- Ga3Al2N2P3 (Cm): r²SCAN direction-averaged hole mass m_h (harmonic mean) 0.424 m_0
- monoclinic Pt3SnS8 (No. 12): rev-vdW-DF2 direction-averaged hole mass m_h (harmonic mean) 0.745 m_0
- tetragonal TlCs2Cl5 (No. 107), under uniaxial strain of -1.5% in the [110] direction: r²SCAN direction-averaged hole mass m_h (harmonic mean) 2.316 m_0, E(ε) − E(0) 0.379 meV atom⁻¹, uniaxial stress (+ tensile, − compressive) -0.164 GPa
- p-chloranil (C6Cl4O2), ε_biax = +1.5% in the (001) plane, all other strains zero: HSE06+D3 (remark: doubtful) direction-averaged hole mass m_h (harmonic mean) 3.325 m_0
- tetragonal PtFeHf2Sb2 (No. 122): AK13 (remark: doubtful) direction-averaged hole mass m_h (harmonic mean) 1.233 m_0
- wurtzite AlAs (P63mc), -2% uniaxial strain along [0001]: GGA-PBEsol direction-averaged hole mass m_h (harmonic mean) 0.269 m_0, E(ε) − E(0) 3.873 meV atom⁻¹, uniaxial stress (+ tensile, − compressive) -2.662 GPa
- KAsTi2O6 (Amm2), at 6 GPa: WC direction-averaged hole mass m_h (harmonic mean) 1.590 m_0
- Lu2NbVO8 (I-4m2): AK13 direction-averaged hole mass m_h (harmonic mean) 6.554 m_0
- tetragonal Mg2SeS (No. 115), under uniaxial strain of -1% in the [100] direction: GGA-PBEsol (remark: doubtful) direction-averaged hole mass m_h (harmonic mean) 0.603 m_0
- tetragonal SnScBaF (No. 129): vdW-DF3-opt2 (remark: doubtful) direction-averaged hole mass m_h (harmonic mean) 0.734 m_0
- tetragonal Bi2O2Se (bismuth oxyselenide) (No. 139), under +2.25% shear between [001] and [100]: HISS+SOC (remark: doubtful) direction-averaged hole mass m_h (harmonic mean) 0.454 m_0 [measured: unstrained Bi2O2Se (I4/mmm): hole mass 0.3 m_e (single crystal, transverse, ARPES)]
- C22H10Cl4N2 (P-1), at 2 GPa: r2SCAN+D3(BJ) (remark: doubtful) direction-averaged hole mass m_h (harmonic mean) 1.669 m_0
- rhombohedral InLaS2 (No. 166), at 0.5 GPa: MS2 direction-averaged hole mass m_h (harmonic mean) 0.390 m_0
- orthorhombic SrBa3Ge2O8 (No. 38), under +3% shear between [100] and [010]: mBJ (remark: doubtful) direction-averaged hole mass m_h (harmonic mean) 2.177 m_0
- triclinic C16H8N2 (No. 2): LDA (remark: doubtful) direction-averaged hole mass m_h (harmonic mean) 3.447 m_0
- cubic RhAgNa2Cl6 (No. 225): OFR2 direction-averaged hole mass m_h (harmonic mean) 2.188 m_0